Computed values

compound; theory; remark; elastic modulus C11 [GPa]; elastic modulus C12 [GPa]; elastic modulus C13 [GPa]; elastic modulus C33 [GPa]; elastic modulus C44 [GPa]; modulus of rigidity (Hill average) [GPa]; experiment
rhombohedral LaAlO3; DFT-PBEsol; doubtful: the cell is unstable against strain in DFT; 273.8; 210.9; 97.10; 407.6; 90.96; 81.91; C11 = 337 GPa (Brillouin scattering and ultrasound), C12 = 151 GPa (Brillouin scattering and ultrasound), C13 = 93 GPa (Brillouin scattering and ultrasound), C33 = 411 GPa (Brillouin scattering and ultrasound), C44 = 121 GPa (Brillouin scattering and ultrasound)